We ran DFT-r2SCAN on AlBN2 (Cm) and found that its V/N is 8.7 Å3/atom. When ZrTiS4 (P-4m2) is calculated with DFT (LDA), the V/N is 18.4 Å3/atom. We ran PBE+D3(BJ) on Se (P3121) (+3% (0001) biaxial strain) and found that its V/N is 25.5 Å3/atom. In the lab, unstrained Se (P3121) shows a volume of 26.10 Å³/atom (diffraction). We ran DFT-r2SCAN on RuNiSi2 (P21) (+1.6% (100) biaxial strain) and found that its V/N is 12.2 Å3/atom. We ran DFT-PBEsol on TaCo2Al (P4/mmm) and found that its V/N is 12.8 Å3/atom. We ran DFT (LDA) on InGa2As3 (Pm) (Pm ordering, 50% unlike pairs) and found that its V/N is 24.0 Å3/atom. We ran DFT-PBEsol on CsSb2Se4 (P-1) (+2% biaxial strain in the (001) plane) and found that its V/N is 30.5 Å3/atom. When In3Al5N8 (P3m1) is calculated with DFT-r2SCAN, the V/N is 12.3 Å3/atom. We ran DFT-PBE on AgIn2 (I4/mmm) (at 1 GPa) and found that its V/N is 22.7 Å3/atom. Experimentally, AgIn2 (I4/mcm) at ambient pressure has a volume of 22.17 Å³/atom (diffraction). We ran CHGNet 0.3.0+D3(BJ) (machine-learned potential) on Hf2SSe3 (P-3m1) (-1% (0001) biaxial strain) and found that its V/N is 22.9 Å3/atom. We ran DFT-PBEsol on MgCd4O5 (Cm) (ε_[010] = -1%, uniaxial) and found that its V/N is 15.1 Å3/atom. When Th2BiN2 (I4/mmm) (at 1 GPa) is calculated with DFT-r2SCAN, the V/N is 23.1 Å3/atom. Experiment gives Th2BiN2 (I4/mmm) at ambient pressure a volume of 22.62 Å³/atom (diffraction). We ran PET-OMAD-S (machine-learned potential) on AuCuSn2 (P-3m1) (-3% uniaxial strain along [0001]) and found that its V/N is 20.1 Å3/atom. When ZnSiPSb (R3m) is calculated with PET-MAD-S 1.6 (machine-learned potential), the V/N is 23.3 Å3/atom. We ran PET-OMat-S+D3(BJ) (machine-learned potential) on β-Si3N4 and found that its V/N is 10.4 Å3/atom. Experimentally, it has a volume of 10.39 Å³/atom (150 K, diffraction). We ran PBE+D3 on ZnCd3Se4 (P-43m) and found that its V/N is 27.1 Å3/atom. We ran SevenNet-l3i5 (machine-learned potential) on hexagonal CsMgCl3 (P63/mmc) (-3.6% (0001) biaxial strain) and found that its V/N is 28.1 Å3/atom. We ran bond-order (force field) on wurtzite CdSe (-1.2% (0001) biaxial strain) and found that its V/N is 27.2 Å3/atom. Experiment gives unstrained CdSe (P63mc) a volume of 28.05 Å³/atom (diffraction). When MgFeO2 (R-3m) is calculated with PET-OMat-S (machine-learned potential), the V/N is 10.1 Å3/atom. When rocksalt ScN (Fm-3m) is calculated with rev-vdW-DF2, the V/N is 11.3 Å3/atom. In the lab, ScN (Fm-3m) shows a volume of 10.94 Å³/atom (diffraction). We ran rev-vdW-DF2 on ReNCl4 (I4) and found that its V/N is 22.4 Å3/atom. When ScInN2 (C2/m) is calculated with PET-OMAD-S (machine-learned potential), the V/N is 11.9 Å3/atom. We ran GFN1-xTB (tight binding) on SiSn (Pmm2) and found that its V/N is 27.1 Å3/atom. When MgScAlO4 (R3m) (+1.5% (0001) biaxial strain) is calculated with DFT-PBEsol, the V/N is 11.0 Å3/atom. We ran PET-OMat-S (machine-learned potential) on BaTiO3 (P63/mmc) and found that its V/N is 15.2 Å3/atom. In the lab, BaTiO3 (R3m) shows a volume of 12.84 Å³/atom (diffraction). We ran DFT-PBE on Al4P2AsSb (Cm) (+1.5% uniaxial strain along [010]) and found that its V/N is 23.8 Å3/atom. When SrPbCrNbO6 (F-43m) is calculated with PET-OMat-S (machine-learned potential), the V/N is 12.9 Å3/atom. When Ag2HgSiTe4 (I-42m) is calculated with DFT-PBE, the V/N is 32.3 Å3/atom. We ran SevenNet-0 (machine-learned potential) on TiZrCrN3 (I4mm) and found that its V/N is 10.4 Å3/atom. We ran PBE+D3 on Al3InP4 (P-43m) (+0.5% biaxial strain in the (001) plane) and found that its V/N is 21.9 Å3/atom. When rock-salt BaS (Fm-3m) (+0.5% biaxial strain in the (001) plane) is calculated with DFT-PBEsol, the V/N is 32.5 Å3/atom. Experimentally, unstrained BaS (Fm-3m) has a volume of 32.58 Å³/atom (diffraction). We ran GFN1-xTB (tight binding) on Ga5AlAs6 (P3m1) and found that its V/N is 23.6 Å3/atom.